Computed values

ZrFe4P2 (P42/mnm) by PBEsol → V/N 11.6 Å³ per atom
NaCo2Al3O9 (P-3) by r²SCAN → V/N 9.2 Å³ per atom
half-Heusler TaFeSb (F-43m) by PBE → V/N 17.6 Å³ per atom
CsNa2As (Fm-3m) by r²SCAN → V/N 28.6 Å³ per atom
CaAl2S4 (Pc) by r²SCAN+rVV10 → V/N 23.3 Å³ per atom
cubic ordered Cs0.5K0.5GeI3 (Fm-3m, cubic), spin polarization neglected by r²SCAN → V/N 41.4 Å³ per atom
hexagonal Sc2RuAl3 (P63/mmc, hexagonal) by r²SCAN → V/N 17.1 Å³ per atom
triclinic Cs3NiO2(O2)2 (P-1, triclinic) by r²SCAN+U → V/N 24.2 Å³ per atom
rhombohedral BaCe2YbO6 (R3, rhombohedral) by r²SCAN → V/N 16.2 Å³ per atom
rhombohedral Zn2TaN3 (R-3m, rhombohedral) by HSE06 → V/N 11.6 Å³ per atom
rhombohedral RbZn2(BO3)F2 (R32, rhombohedral) by r²SCAN+rVV10 → V/N 12.9 Å³ per atom
Li3CuS2 (Ibam) by r²SCAN+rVV10 → V/N 15.8 Å³ per atom
tetragonal ZrSiS (P4/nmm, tetragonal) by PBE → V/N 17.1 Å³ per atom [measured: volume 16.95 Å³/atom (diffraction)]
tetragonal CuMoO4 (P42/m, tetragonal) by r²SCAN → V/N 22.8 Å³ per atom [measured: CuMoO4 (P-1): volume 11.13 Å³/atom (diffraction)]
Co5Se6 (R-3) by r²SCAN → V/N 16.2 Å³ per atom
cubic BaPdSi (P213, cubic) by PBE → V/N 25.4 Å³ per atom